First-principles data

La4 O2 S2 Se3 (space group Amm2, no. 38) | PW91 (remark: without LO-TO splitting) | top zone-centre optical mode 396 cm⁻¹
As1 Ga1 In1 P1 (space group P3m1, no. 156), -1.6% (0001) biaxial strain | DFT-PBEsol | strain energy E_s 5.661 meV per atom | mean biaxial stress (tension positive) -2.349 GPa
Fe9Pt2Pd intermetallic (space group P4/mmm, no. 123), +1.5% (100) biaxial strain | DFT-PBE | volume per atom 13 Å^3/atom
hafnium titanium nitride HfTi2N3 (space group Immm, no. 71) | PET-OMat-S (machine-learned potential) | volume per atom 10 Å^3/atom
cubic titanium disulphide, +2.25% (001) biaxial strain | GFN1-xTB (tight binding) | theoretical E_g (direct) 0.288 eV
TiCoAgAl (space group P4mm), -3.6% biaxial strain in the (001) plane | DFT-PBE | electronic DOS in a window of about ±0.2 eV centered on the Fermi energy 0.869 states/eV per atom | average v_F 2.561 10⁵ m/s | strain energy E_s 14.74 meV per atom | mean biaxial stress (tension positive) -4.927 GPa
Ca2 Cl1 Fe1 O3, freestanding sheet, both in-plane lattice constants changed by +2% | DFT-PBE | total magnetic moment per atom 0.6 μ_B/atom
platinum gallium antimonide Pt2GaSb (space group Pmn21, no. 31) | DFT-PBEsol | electronic DOS in a window of about ±0.2 eV centered on the Fermi energy 0.257 states/eV per atom
HgMg2STe2 (space group P3m1) | PET-OMat-S (machine-learned potential) (remark: without LO-TO splitting) | top zone-centre optical mode 332 cm⁻¹
As2 Ga3 In1 Sb2 (space group P3m1, no. 156), +2.4% (0001) biaxial strain | PET-MAD-S 1.6 (machine-learned potential) | lowest Γ-point phonon frequency excluding acoustic modes (imaginary reported as negative) 35.01 cm⁻¹
Ni1 O6 Si2 Tl2 (space group Fdd2, no. 43) | DFT-r2SCAN | total magnetic moment per atom 0.2 μ_B/atom
tantalum niobium molybdenum phosphide TaNbMoP3 (space group Amm2, no. 38) | optB88-vdW | formation enthalpy -0.8 eV per atom
Al1 As1 La1 P1 (space group P3m1, no. 156), fixed InAlPAs cell | DFT-PBEsol | lowest Γ-point phonon frequency excluding acoustic modes (imaginary reported as negative) -39.23 cm⁻¹
indium gallium aluminum nitride InGa2Al3N6 (space group P3m1, no. 156), -2.4% (10-10) biaxial strain | DFT-r2SCAN | lowest Γ-point phonon frequency excluding acoustic modes (imaginary reported as negative) 67.14 cm⁻¹ | average ε_∞ 4.970 | direction-averaged n(0) 2.229
SiSn (space group P-3m1) | PET-MAD-S 1.6 (machine-learned potential) | compression modulus 55 GPa
WMoCo3Ru3 (space group P-6m2), at 10 GPa | DFT-PBE | volume per atom 13 Å^3/atom
Ge1 Hf2 O6 (space group C222, no. 21) | optB88-vdW (remark: doubtful: it includes the strain energy of another functional's geometry) | formation enthalpy -2.9 eV per atom
scandium lead tantalum oxide ScPb2TaO6 (space group Pmm2, no. 25) | DFT-r2SCAN | volume per atom 14 Å^3/atom
barium gallium hydride BaGa2H2 (space group P-3m1, no. 164) | DFT-PBEsol | unit cell dimension a 4.483 Å | lattice constant c 4.776 Å | volumetric mass density 5.568 g cm⁻³; vs observed: a = 4.529, c = 4.899 Å
HfZrGe4Si2O16 (space group C2/m), -0.75% biaxial strain in the (001) plane | DFT-PBEsol | strain energy E_s 1.358 meV per atom | mean biaxial stress (tension positive) -2.740 GPa
cadmium mercury telluride Cd2HgTe3 (space group I-4m2, no. 119) | DFT-PBEsol (remark: doubtful: the gap is so narrow that the bands may be crossed or inverted) | theoretical E_g (direct) 0.118 eV
Hg1 Se1 Te7 Zn7 (space group Pm, no. 6), uniaxial strain ε = -1% along [001] | HSE06@PBE | theoretical band gap 1.4 eV
Al2 As4 Ga3 Sb1 (space group R3m, no. 160), +0.8% (0001) biaxial strain | DFT (LDA) | strain energy E_s 1.459 meV per atom | mean biaxial stress (tension positive) 1.219 GPa
TaNb3P4 (space group C2), +3% biaxial strain in the (001) plane, other dimensions held | DFT-PBEsol | strain energy E_s 40.52 meV per atom | mean biaxial stress (tension positive) 13.00 GPa
ordered K0.5Na0.5H (space group P4/mmm, no. 123), [110], [001] shear strain component = +4.5% | DFT-r2SCAN (remark: doubtful) | lowest Γ-point phonon frequency excluding acoustic modes (imaginary reported as negative) -260.3 cm⁻¹
In (space group R-3m) | vdW-DF2 | volume per atom 34 Å^3/atom; vs observed: In (I4/mmm): volume 26.02 Å³/atom (diffraction)
titanium chromium nitride Ti4Cr3N7 (space group C2/m, no. 12) | SevenNet-l3i5 (machine-learned potential) | isotropic shear modulus μ (Hill approximation) 84.80 GPa | E_Hill 225.9 GPa | ν_VRH 0.332 | longitudinal sound velocity v_l (polycrystalline) 7.723 km/s | transverse wave speed c_T in a polycrystalline solid 3.876 km/s | Θ_D (elastic) 614.1 K
PbZnSeTe (space group Pmm2), on the lattice of CdZnSeTe | r²SCAN+D3(BJ) | electronic DOS in a window of about ±0.2 eV centered on the Fermi energy 0.205 states/eV per atom | average v_F 6.194 10⁵ m/s
chromium(III) tantalate (CrTaO4) (space group I41md, no. 109), spin-polarized, FM | DFT-PBEsol | theoretical band gap 0.9 eV; vs observed: CrTaO4 (alloy, P42/mnm): band gap 2.82 eV (UV-vis diffuse reflectance)
BaPb3 intermetallic (space group R-3m, no. 166), [0001], [11-20] shear strain component = +0.75% | DFT-PBE | electronic DOS in a window of about ±0.4 eV centered on the Fermi energy 0.538 states/eV per atom | strain energy E_s 0.106 meV per atom | τ 0.126 GPa
HgCd4S3Se2 (space group R3m) | DFT (LDA) | volume per atom 26 Å^3/atom
tungsten niobium sulfide W3NbS8 (space group P-6m2, no. 187) | PBE+D3(BJ) | formation enthalpy -1.0 eV per atom